DFT results

Crystal  Symmetry  Case  Theory  Result  lab value
cubic Ti2B  Fm-3m, No. 225  -  r2SCAN  volume 14 Å³/atom  -
monoclinic TlCuZn7Be7S16  Cm, No. 8  -  r2SCAN  theoretical band gap with spin-orbit coupling 0.55 eV  -
CH3NH3TlGe2Cl6  P1  -  HSE06  theoretical least direct gap 3.04 eV  -
NaNbO3  P212121  -  HSE06+D3  net moment 0.0 μB/atom  -
tetragonal CuCd2GaTe4  I-42m, No. 121  -  r2SCAN+rVV10  net moment 0.0 μB/atom  -
triclinic Na4BeGaGe4O12(OH)  P1, No. 1  -  r2SCAN  density 3.29 g/cm³; energy above competing phases 25 meV/atom; cohesive energy 4.69 eV/atom  -
monoclinic Cu2Nb7TcO20F  Cm, No. 8  (110) facet  r2SCAN  surface energy 1.1 J/m2  -
orthorhombic CaCdO2  Pnma, No. 62  -  HSE06  theoretical band gap 2.1 eV  Cd0.5Ca0.5O (alloy, Fm-3m): optical gap 2.83 eV
tetragonal CoPd  P4/nmm, No. 129  (102) facet  r2SCAN  work function 4.8 eV  -
rhombohedral NaAuSc6I12  R-3, No. 148  -  r2SCAN+rVV10  bulk modulus 23 GPa  -
ScAg3Hg2  Amm2  -  r2SCAN  energy of formation -0.1 eV/atom  -
cubic TiW2  Fd-3m, No. 227  -  r2SCAN  density 13.40 g/cm³; energy above competing phases 116 meV/atom; cohesive energy 6.83 eV/atom; states at Fermi level 0.37 per eV per atom  -
orthorhombic yttrium metaborate  Pbcn, No. 60  -  r2SCAN+rVV10  energy of formation -3.0 eV/atom  -
cubic NiZnAs  F-43m, No. 216  -  r2SCAN  bulk modulus 116 GPa  -
hexagonal Ti3N  P63/mmc, No. 194  (10-11) facet  r2SCAN  surface energy 2.2 J/m2  -
ZrMn2Fe4Sn6  Cmmm  -  r2SCAN  volume 18 Å³/atom  -
hexagonal Cs2Sn2S3  P63/mmc, No. 194  -  r2SCAN+rVV10  net moment 0.0 μB/atom  -
monoclinic La2AlRhO6  P21/m, No. 11  -  r2SCAN  density 7.12 g/cm³; energy above competing phases 27 meV/atom; cohesive energy 6.37 eV/atom  -
tetragonal Sr6MgFe2WO14  P4/n, No. 85  neutral V_O  r2SCAN  change of the net moment by a vacancy 2.08 μB  -
triclinic NaBiSiO5  P-1, No. 2  (110) facet, on: anion  r2SCAN  adsorption energy of H on an anion -2.74 eV  -
orthorhombic W2ReAl2  Cmmm, No. 65  -  r2SCAN  shear modulus 128 GPa; Young's modulus 325 GPa  -
monoclinic BiInF8  C2/m, No. 12  -  DD-RSH-CAM  theoretical band gap by DD-RSH-CAM 9.34 eV  -
LaAl3  Cmcm  (110) surface  r2SCAN  surface energy 1.1 J/m2  -
tetragonal Sr3Ir8Ge7Si  P4mm, No. 99  (001) facet  the study of adsorption in BEEF-vdW (on RPBE's structures)  spread of the adsorption energy of H over BEEF-vdW's ensemble 0.15 eV; spread of the adsorption energy of CO over BEEF-vdW's ensemble 0.09 eV; spread of the adsorption energy of H less that of CO over BEEF-vdW's ensemble 0.09 eV  -